Calculated properties

At the r2SCAN level, CuGeTeO₆ in C2 shows a maximum local moment m_max of 0.73 μ_B and a net magnetization of 0.00 T.
According to r2SCAN+rVV10, the mercury vanadium fluoride HgVF₆ in P1̄ (remark: the magnetic order is undecided) has a maximum local moment m_max of 0.76 μ_B, a net magnetization of 0.00 T and an energy of the lowest non-ferromagnetic order relative to the ferromagnetic state of 0.0 meV per magnetic atom.
At the r2SCAN+U level, CrWO3F in C2 shows a maximum local moment m_max of 2.43 μ_B, a net magnetization of 0.00 T and an energy of the lowest non-ferromagnetic order relative to the ferromagnetic state of -13 meV per magnetic atom.
At the PBE level, the lithium manganese oxide Li₁₁Mn₂O₇ in P1 shows a maximum local moment m_max of 3.37 μ_B, a net magnetization of 0.00 T and an energy of the lowest non-ferromagnetic order relative to the ferromagnetic state of -29 meV per magnetic atom.
According to PBE, Mn₂SeS in R3̄m has a maximum local moment m_max of 4.07 μ_B, a net magnetization of 0.00 T and an energy of the lowest non-ferromagnetic order relative to the ferromagnetic state of -135 meV per magnetic atom.
According to r2SCAN, Mn2Ni4GaGe in R-3m has a maximum local moment m_max of 3.66 μ_B, a net magnetization of 1.09 T, a magnitude of the spin polarisation P at the Fermi energy of 34 % and an energy of the lowest non-ferromagnetic order relative to the ferromagnetic state of 86 meV per magnetic atom.
According to r2SCAN, the iron nickel aluminum silicide FeNiAl₂Si in P3m1 has a maximum local moment m_max of 1.34 μ_B, a net magnetization of 0.22 T, a magnitude of the spin polarisation P at the Fermi energy of 29 % and an energy of the lowest non-ferromagnetic order relative to the ferromagnetic state of 38 meV per magnetic atom.
According to r2SCAN+U, the gallium chromium vanadium fluoride GaCrVF₆ in R3 has a maximum local moment m_max of 2.37 μ_B, a net magnetization of 0.00 T and an energy of the lowest non-ferromagnetic order relative to the ferromagnetic state of -51 meV per magnetic atom.
According to r2SCAN, the lithium manganese telluride LiMnTe₂ in P3₁21 has a maximum local moment m_max of 4.38 μ_B, a net magnetization of 0.49 T, a magnitude of the spin polarisation P at the Fermi energy of 97 % and an energy of the lowest non-ferromagnetic order relative to the ferromagnetic state of 51.1 meV per magnetic atom.
According to r2SCAN+U, the magnesium chromium fluoride MgCrF₄ in Cc has a maximum local moment m_max of 3.10 μ_B, a net magnetization of 0.00 T and an energy of the lowest non-ferromagnetic order relative to the ferromagnetic state of -0.6 meV per magnetic atom.
Experiment gives LiYbO2 (I41/amd) an ordered moment of 1.26 μB (for Yb, at 0.27 K, by neutron diffraction, on a polycrystal). According to r2SCAN, LiYbO2 in I41/amd has a maximum local moment m_max of 0.93 μ_B.
According to r2SCAN+U, the barium cobalt titanium oxide Ba₂CoTiO₆ in P3̄m1 has a maximum local moment m_max of 1.03 μ_B, a net magnetization of 0.00 T and an energy of the lowest non-ferromagnetic order relative to the ferromagnetic state of -1 meV per magnetic atom.
According to r2SCAN, Mn₃O(CN₂)₂ in R3m has a maximum local moment m_max of 4.09 μ_B, a net magnetization of 0.00 T and an energy of the lowest non-ferromagnetic order relative to the ferromagnetic state of -154 meV per magnetic atom.
At the r2SCAN level, Mn2(BO3)(CO3) in P-1 shows a maximum local moment m_max of 4.04 μ_B, a net magnetization of 0.00 T and an energy of the lowest non-ferromagnetic order relative to the ferromagnetic state of -8.9 meV per magnetic atom.
According to r2SCAN, LiMn₃Pt intermetallic in P2₁2₁2₁ has a maximum local moment m_max of 4.00 μ_B, a net magnetization of 0.00 T, a magnitude of the spin polarisation P at the Fermi energy of 0.0 % and an energy of the lowest non-ferromagnetic order relative to the ferromagnetic state of -184.9 meV per magnetic atom.
When UCoGa (P-62m) is measured, the saturation moment per atom is 0.1867 μB (1.8 K, spontaneous magnetisation along c). According to PBE, UCoGa intermetallic in P6̄2m has a maximum local moment m_max of 1.32 μ_B, a net magnetization of 0.30 T, a magnitude of the spin polarisation P at the Fermi energy of 52 % and an energy of the lowest non-ferromagnetic order relative to the ferromagnetic state of 13 meV per magnetic atom.
At the r2SCAN level, Cs2Ni(PO4)(OH) in P21/m shows a maximum local moment m_max of 1.65 μ_B, a net magnetization of 0.00 T and an energy of the lowest non-ferromagnetic order relative to the ferromagnetic state of -10 meV per magnetic atom.
According to r2SCAN+U, the vanadium oxide V₃O₇ in P6₃/m (remark: the magnetic order is undecided) has a maximum local moment m_max of 0.28 μ_B, a net magnetization of 0.08 T, a magnitude of the spin polarisation P at the Fermi energy of 100 % and an energy of the lowest non-ferromagnetic order relative to the ferromagnetic state of 1 meV per magnetic atom.
According to r2SCAN+U, MnGeO₄ in I4₁md has a maximum local moment m_max of 2.56 μ_B, a net magnetization of 0.00 T and an energy of the lowest non-ferromagnetic order relative to the ferromagnetic state of -12 meV per magnetic atom.
Experimentally, MnF3 (monoclinic, C2/c) has an ordered moment of 4 μB (for Mn, 4.2 K). At the r2SCAN+U level, the manganese fluoride MnF₃ in Cmmm shows a maximum local moment m_max of 3.46 μ_B, a net magnetization of 0.77 T, a magnitude of the spin polarisation P at the Fermi energy of 100 % and an energy of the lowest non-ferromagnetic order relative to the ferromagnetic state of 20 meV per magnetic atom.
At the r2SCAN level, the gadolinium ruthenium boride GdRuB₄ in Cmmm shows a maximum local moment m_max of 6.94 μ_B, a net magnetization of 0.00 T, a magnitude of the spin polarisation P at the Fermi energy of 0.0 % and an energy of the lowest non-ferromagnetic order relative to the ferromagnetic state of -1 meV per magnetic atom.
At the r2SCAN level, Ca₂LaGe₂Si₂ in P4̄m2 shows a maximum local moment m_max of 0.03 μ_B, a net magnetization of 0.02 T and a magnitude of the spin polarisation P at the Fermi energy of 11 %.
At the r2SCAN level, CeMg₈Zn intermetallic in Cm (remark: the magnetic order is undecided) shows a maximum local moment m_max of 0.79 μ_B, a net magnetization of 0.00 T, a magnitude of the spin polarisation P at the Fermi energy of 0.0 % and an energy of the lowest non-ferromagnetic order relative to the ferromagnetic state of -1 meV per magnetic atom.
According to r2SCAN+rVV10, the lithium cobalt iodide Li₆Co₃I₁₄ in P1̄ has a maximum local moment m_max of 2.52 μ_B, a net magnetization of 0.05 T and an energy of the lowest non-ferromagnetic order relative to the ferromagnetic state of 3 meV per magnetic atom.
At the PBE level, YScAs in I4/mmm shows a maximum local moment m_max of 0.31 μ_B, a net magnetization of 0.09 T, a magnitude of the spin polarisation P at the Fermi energy of 8 % and an energy of the lowest non-ferromagnetic order relative to the ferromagnetic state of 0.9 meV per magnetic atom.
At the r2SCAN+U level, the cesium chromium bromide Cs₂CrBr₄ in I4/mmm (remark: the magnetic order is undecided) shows a maximum local moment m_max of 3.55 μ_B, a net magnetization of 0.15 T and an energy of the lowest non-ferromagnetic order relative to the ferromagnetic state of 0.0 meV per magnetic atom.
At the r2SCAN+rVV10 level, Ti₂Os₂Be intermetallic in I4/mmm shows a maximum local moment m_max of 0.41 μ_B, a net magnetization of 0.20 T, a magnitude of the spin polarisation P at the Fermi energy of 12 % and an energy of the lowest non-ferromagnetic order relative to the ferromagnetic state of 10 meV per magnetic atom.
At the r2SCAN level, RbMn2AsPo in P4/nmm shows a maximum local moment m_max of 4.18 μ_B, a net magnetization of 0.00 T, a magnitude of the spin polarisation P at the Fermi energy of 0.0 % and an energy of the lowest non-ferromagnetic order relative to the ferromagnetic state of -195 meV per magnetic atom.
According to r2SCAN+rVV10, UNSe in P4/nmm has a maximum local moment m_max of 1.05 μ_B, a net magnetization of 0.23 T, a magnitude of the spin polarisation P at the Fermi energy of 100 % and an energy of the lowest non-ferromagnetic order relative to the ferromagnetic state of 24 meV per magnetic atom.
At the r2SCAN level, the strontium niobium molybdenum oxide Sr₂NbMoO₆ in P4/mbm shows a maximum local moment m_max of 1.03 μ_B, a net magnetization of 0.00 T, a magnitude of the spin polarisation P at the Fermi energy of 0.0 % and an energy of the lowest non-ferromagnetic order relative to the ferromagnetic state of -265 meV per magnetic atom.
According to r2SCAN+rVV10, the rubidium copper chromium fluoride RbCuCrF₆ in C2 has a maximum local moment m_max of 2.34 μ_B, a net magnetization of 0.00 T and an energy of the lowest non-ferromagnetic order relative to the ferromagnetic state of -14 meV per magnetic atom.
At the HSE06 level, Ba2HfReO6 in P4/mmm shows a maximum local moment m_max of 1.37 μ_B and a net magnetization of 0.00 T.